crystal, symmetry, experiment, method, mean atomic volume [Å^3/atom]
SrSnF6, Fm-3m, -, PBEsol+D3(BJ), 21
Al4Si, I4/m, -, PET-MAD-S 1.6 (machine-learned potential), 15
CaY2Cu6, P6/mmm, -, PET-MAD-S 1.6 (machine-learned potential), 19
IrRh2Pt, P4/mmm, -, PET-OMAD-S (machine-learned potential), 14
GdFeC2, Amm2, -, MACE-MPA-0 (machine-learned potential), 13
Sc3Cu4Si2, P-62m, -, GGA-PBEsol, 15
Au3Zn2Cu6, C2/m, -, GGA-PBEsol, 13
ZnHgSeTe, C2, -, PET-OMAD-S (machine-learned potential), 28
Sb6Se4Te5, C2/m, -, r2SCAN+D3(BJ), 31
PuOs2Si2, I4/mmm, -, MACE-MPA-0 (machine-learned potential), 17
Sn3Ge2, Imm2, -, PET-OMAD-S (machine-learned potential), 30
Pd5Pt7Al4, Amm2, -, TM, 14
ScBiO4, Cmmm, -, MACE-MPA-0 (machine-learned potential), 13
InAl3As2Sb2, Cm, -, GGA-PBEsol, 27
TiNb5Ta2C6, Amm2, -, HSE, 12
Y3LuN2Bi2, Imma, -, GGA-PBEsol, 22
La3InGe, Fmmm, -, LDA, 28
Mg4SiGeO8, F-43m, -, AM05, 10
orthorhombic perovskite ZnGeO3, -, -, r2SCAN+rVV10, 9
CuCoSnSe4, Imma, -, GGA-PBEsol, 20
Ba2SrMg3O6, C2, -, r²SCAN, 16
Au3In3Sn2, Pmm2, -, GGA-PBEsol, 22
Co2InAg3Cu4, Amm2, -, MACE-MPA-0 (machine-learned potential), 15
corundum-type Mg4Ta2O9, -, volume = 10.82 Å³/atom (diffraction), r²SCAN, 11